crystal	symmetry	system	measured	functional	remark	result
orthorhombic Pb2SeTe(110) slab	Pmn21	12.6 Å film	-	HSEsol	-	CBM depth below vacuum 3.94 eV
ReSeTe	F-43m	-	-	DFT-r2SCAN	-	volume 22.7 Å³/atom
orthorhombic PbTi2SnO6	Amm2	-	-	DD-r²SCANH	-	calculated largest eigenvalue gap in the neighborhood of the Fermi level 2.710 eV; calculated HOMO-LUMO gap 2.710 eV
tetragonal InGa2As2Sb(100) slab	I-4m2	6.3 Å film	-	DFT-HSE06	-	ionization energy 5.01 eV
tetragonal AgCuTl2Cl6	I4/mmm	Tl-site Pb (Pb_Tl), 1 in 8	-	rMS-RPBEl	-	electronic density of states near the Fermi level (within about 0.4 eV) 0.256 states/eV per atom
hexagonal TiNbCAs	P63mc	neutral vacancy on the Nb sublattice (V_Nb), 32-atom cell, from the pure elements	-	PET-MAD-S 1.6 (machine-learned potential)	-	defect formation enthalpy ΔHf 3.68 eV
Hf9Se2S16	R3m	far pair	-	PET-OMat-S (machine-learned potential)	doubtful: it includes the strain energy of another functional's geometry	pairwise interaction energy ΔE_int (positive = repulsive) -0.002 eV
tetragonal NbV3Cr2Co2	I4mm	-	-	DFT-PBEsol	-	bulk modulus K 224 GPa
MgCo3Al2	-	film with its surfaces parallel to the (110) planes, about 8 Å thick, with Ga for the outermost Al	-	DFT-PBEsol	-	total magnetic moment per atom 0.28 μB/atom
orthorhombic Bi2Se2Te(100) slab	Immm	8.5 Å film	bulk Bi2Se2Te (alloy, R-3m): band gap = 0.25 eV (ARPES at 10-80 K)	DFT (LDA)	-	calculated electronic band gap 0.96 eV
orthorhombic CoFeNiO4	Imma	neutral vacancy on the Ni sublattice (V_Ni), 28-atom cell	-	DFT-r2SCAN	-	average outward relaxation of the first-neighbor shell around the defect 0.087 angstrom; maximum change in position of a host atom 0.131 angstrom
HfPt2	I4/mmm	(110) surface, 12.1 Å film	-	DFT-PBEsol	-	electronic density of states near the Fermi level (within about 0.2 eV) 0.424 states/eV per atom
orthorhombic SrAg2InGa(010) slab	Imm2	4.5 Å film	-	DFT-r2SCAN	-	vacuum work function 3.58 eV
chalcopyrite MgSiAs2	I-42d	Cd substituting for Mg, 1 in 10	undoped MgSiAs2 (I-42d): band gap = 1.83 eV	SCAN+rVV10	-	calculated largest eigenvalue gap in the neighborhood of the Fermi level 1.458 eV; calculated HOMO-LUMO gap 1.458 eV
rhombohedral BaSrBiSbO6	R3	-	-	DFT (LDA)	-	calculated largest eigenvalue gap in the neighborhood of the Fermi level 2.061 eV; calculated HOMO-LUMO gap 2.061 eV
CrPt4Ni3	C2/m	-	-	HSEsol	-	electronic density of states near the Fermi level (within about 0.4 eV) 0.372 states/eV per atom; DOS spin polarization near EF -30.34 %; maximum local spin moment 3.101 μB
tetragonal TaAu2Cu(110) slab	P4mm	8.1 Å film	-	DFT-HSE06	-	electronic density of states near the Fermi level (within about 0.2 eV) 0.549 states/eV per atom
WIr3	-	film with its surfaces parallel to the (100) planes, about 9 Å thick ({0001} on the underlying hexagonal axes), with Ni for the outermost Ir	-	DFT-HSE06	-	electronic density of states near the Fermi level (within about 0.2 eV) 0.544 states/eV per atom
Ti3Ni4	R-3	Y substituting for Ti, 1 in 12	-	DFT-HSE06	-	substitution energy E_sub 0.56 eV
tetragonal Rh3Cu	I4/mmm	Cu-site Li (Li_Cu), 1 in 8	-	DFT-HSE06	-	substitution energy E_sub -0.52 eV
trigonal PdNi2Au3Sn6	P-3m1	-	-	DFT-PBEsol	without LO-TO splitting	top zone-centre optical mode 224 cm⁻¹
monoclinic Ni3Si4(001) slab	C2/m	4.5 Å film	-	DFT-r2SCAN	-	γ_surf 1.68 J m⁻²
Cu7Al3	C2/m	(110) surface, 3.6 Å film	-	DFT-r2SCAN	-	calculated electronic band gap 0.00 eV
monoclinic MgAl2GeO6	C2/c	Mg-site Au (Au_Mg), 1 in 4	-	DFT-HSE06	-	unit-cell parameter a 8.766 angstrom; unit-cell parameter b 10.43 angstrom; lattice parameter c 5.584 angstrom; mean dopant–neighbour distance over the 6 closest atoms 2.422 angstrom; ΔV/V (per-atom volumes) 2.410 %